Simulation summary

Calculations on orthorhombic Pb3ZrSn2O9 in Cmm2 with MACE-MPA-0 (machine-learned potential) (remark: without LO-TO splitting) yield a highest optical phonon frequency at Γ of 697 1/cm.
Calculations on trigonal ordered Ge0.875Si0.125 in P3m1 (under uniaxial strain of -2.25% in the [11-20] direction) with r2SCAN (remark: without LO-TO splitting) yield a highest optical phonon frequency at Γ of 406 1/cm.
With SevenNet-l3i5 (machine-learned potential), we obtain for Sr2AsF in P4/mmm (-2% biaxial strain in the (001) plane) (remark: without LO-TO splitting) a highest optical phonon frequency at Γ of 246 1/cm.
Calculations on monoclinic ordered Hg0.25Zn0.75S in Pm with Stillinger-Weber (force field) (remark: without LO-TO splitting) yield a highest optical phonon frequency at Γ of 463 1/cm.
Calculations on orthorhombic FeAsI in Pmn21 with PBEsol+U (remark: without LO-TO splitting) yield a highest optical phonon frequency at Γ of 293 1/cm.
With vdW-DF-cx, we obtain for B2 cobalt aluminide (remark: without LO-TO splitting) a highest optical phonon frequency at Γ of 338 1/cm.
With PBEsol, we obtain for trigonal lutetium scandate in P3m1 (remark: without LO-TO splitting) a highest optical phonon frequency at Γ of 550 1/cm.
With PET-MAD-S 1.6 (machine-learned potential), we obtain for trigonal SnSi5 in P3m1 (remark: without LO-TO splitting) a highest optical phonon frequency at Γ of 494 1/cm.
Calculations on trigonal MgBe2As2 in P-3m1 with r2SCAN+D4 (remark: without LO-TO splitting) yield a highest optical phonon frequency at Γ of 492 1/cm.
Calculations on rhombohedral ReSSe in R3m with rev-vdW-DF2 (remark: without LO-TO splitting) yield a highest optical phonon frequency at Γ of 359 1/cm.
Calculations on rhombohedral Al2InGaO6 in R3 with PBEsol (remark: without LO-TO splitting) yield a highest optical phonon frequency at Γ of 678 1/cm.
With PET-OMAD-S (machine-learned potential), we obtain for hexagonal Zn3AlPAs2 in P-6m2 (remark: without LO-TO splitting) a highest optical phonon frequency at Γ of 391 1/cm.
With PBEsol, we obtain for Al2NP in P3m1 (remark: without LO-TO splitting) a highest optical phonon frequency at Γ of 641 1/cm.
With MACE-MPA-0 (machine-learned potential), we obtain for Hf4Al3C6 in P63/mmc (remark: without LO-TO splitting) a highest optical phonon frequency at Γ of 774 1/cm.
Calculations on tetragonal K3Ta2NbO9 in P4/mmm (sheared by +4.5% between the [100] and [001] axes) with SevenNet-l3i5 (machine-learned potential) (remark: without LO-TO splitting) yield a highest optical phonon frequency at Γ of 785 1/cm.
Calculations on tetragonal BaTiO3 in P4mm (at 8 GPa) with PBEsol+U (remark: doubtful; without LO-TO splitting) yield a highest optical phonon frequency at Γ of 516 1/cm. As measured, BaTiO3 (tetragonal perovskite, P4mm) at ambient pressure has a highest zone-centre phonon of 520 cm⁻¹ (powder, 300 K, Raman spectroscopy).
With GFN1-xTB (tight binding), we obtain for hexagonal ordered Ge0.75Si0.25 in P63mc (remark: without LO-TO splitting) a highest optical phonon frequency at Γ of 323 1/cm.
Calculations on rock-salt HfC in Fm-3m with r2SCAN (remark: without LO-TO splitting) yield a highest optical phonon frequency at Γ of 423 1/cm.
Calculations on cubic RuTi in Pm-3m (in the RuAl lattice) with LDA (remark: without LO-TO splitting) yield a highest optical phonon frequency at Γ of 269 1/cm.
Calculations on B2 AgLa (under biaxial strain of -1% in the (001) plane) with PBE (remark: without LO-TO splitting) yield a highest optical phonon frequency at Γ of 96 1/cm.
With PBEsol, we obtain for monoclinic aluminum niobate in P21/c (remark: without LO-TO splitting) a highest optical phonon frequency at Γ of 730 1/cm.
Calculations on a two-dimensional (2D) nanosheet of GeSSe (in-plane strain: +2%, biaxial) with PW91 (remark: without LO-TO splitting) yield a highest optical phonon frequency at Γ of 347 1/cm.
With MACE-MPA-0 (machine-learned potential), we obtain for tetragonal ordered Cd0.5Hg0.5S in P-4m2 (under biaxial strain of -0.75% in the (001) plane) (remark: without LO-TO splitting) a highest optical phonon frequency at Γ of 259 1/cm.
Calculations on rhombohedral AlBNAs in R3m (under biaxial strain of -1.5% in the (0001) plane) with CHGNet 0.3.0 (machine-learned potential) (remark: without LO-TO splitting) yield a highest optical phonon frequency at Γ of 602 1/cm.